Simulation summary

- Ga1 Ge1 Sb1 Se4 in I4̄m2: DFT-PBEsol formation enthalpy -0.2 eV per atom
- beta-Li3N in P63/mmc: vdW-DF2 calculated E_gap 1.6 eV; vs observed: Li3N (P6/mmm): band gap 2.2 eV (300 K)
- MgZnO2 in P-4m2, -3% biaxial strain in the (001) plane, other dimensions held: DFT (LDA) (remark: without LO-TO splitting) highest phonon wavenumber at q = 0 (without LO–TO splitting) 620 cm^-1
- NbWS2Se2 in P-6m2: DFT (LDA) (remark: doubtful: it includes the strain energy of another functional's geometry) formation enthalpy -0.9 eV per atom
- Ga2 Ge1 Mn1 Te5 in P3m1: rev-vdW-DF2 formation enthalpy -0.1 eV per atom
- Al2 Pb1 in I4/mmm: PBE+D3(BJ) electronic density of states near the Fermi level (within about 0.2 eV) 0.468 states/eV per atom, average Fermi velocity 11.31 10⁵ m/s
- Al2 Ga1 In1 N4 in P4̄2m: optB86b-vdW lowest optical phonon frequency at Γ (imaginary shown as negative) 152.3 cm^-1
- W3MoS8 in P-6m2: DFT-PBE (remark: doubtful: it includes the strain energy of another functional's geometry) formation enthalpy -0.9 eV per atom
- Ni1 Pd1 Pt2 Si4 in Pm: MACE-MPA-0 (machine-learned potential) average volume per atom 14 Å³ per atom
- Al1 Ga1 N2 in P3m1, +1% strain applied along the [0001] axis: GW (G0W0@PBE) calculated minimum vertical band gap 4.194 eV
- C4 Ge1 Pb5 in P3m1: TPSS electronic density of states near the Fermi level (within about 0.2 eV) 0.218 states/eV per atom
- Ag1 Pt1 Sb1 Sn1 in Pmn2₁: DFT-r2SCAN (remark: doubtful: it includes the strain energy of another functional's geometry) formation enthalpy -0.1 eV per atom
- O2 Pb1 Se1 Ti1 in P4/mmm: DFT-r2SCAN formation enthalpy -1.8 eV per atom
- In1 N2 Sc1 in R3̄m: DFT (LDA) electron effective mass m* 0.69 m_0
- low cristobalite (SiO₂), P = 10 GPa: non-SCC DFTB (tight binding) (remark: doubtful: it relaxed to a cell whose proportions differ from the given one's by over 8%) average volume per atom 10 Å³ per atom; vs observed: SiO2 (P41212) at ambient pressure: volume 14.27 Å³/atom (296 K, diffraction)
- Ba1 Hf2 O6 Sr1 in Imm2, shear strain of +1.12% between the [100] and [010] directions: DFT-PBEsol electron effective mass m* 0.59 m_0
- Mo1 S4 W1 in P6̄m2, -2.4% (0001) biaxial strain: PBE+D3(BJ) (remark: without LO-TO splitting) highest phonon wavenumber at q = 0 (without LO–TO splitting) 476 cm^-1
- Li1 Na1 O6 Ta2 in Fm3̄m: MACE-MPA-0+D3(BJ) (machine-learned potential) average volume per atom 12 Å³ per atom
- Hf1 O6 Ru1 Sr2 in C2/m: DFT-r2SCAN electronic density of states near the Fermi level (within about 0.2 eV) 0.277 states/eV per atom, spin polarization near the Fermi level -100 %, highest spin magnetic moment among all atomic sites 1.456 Bohr magnetons
- YAl3N4 in Cmmm, +1.5% biaxial strain in the (001) plane: PBE0@PBE calculated E_gap 3.7 eV
- defect chalcopyrite HgGa₂Se₄, -1.5% strain applied along the [001] axis: DFT-PBEsol average strain perpendicular to the loading direction 0.613 %
- Al1 Co2 Rh1 in R3̄m: DFT-PBEsol average volume per atom 12 Å³ per atom
- B4 N1 P3 in P4̄3m: SevenNet-l3i5 (machine-learned potential) Vickers hardness (empirical model) 18.88 GPa, isotropic aggregate V_P 10.29 km s⁻¹, shear sound speed (polycrystalline) 6.388 km s⁻¹, Debye temperature (elastic) 967.6 K
- ilmenite-type MnSnO3 in R-3, at 9 GPa: DFT-PBEsol average volume per atom 11 Å³ per atom; vs observed: MnSnO3 (R-3) at ambient pressure: volume 12.02 Å³/atom (diffraction)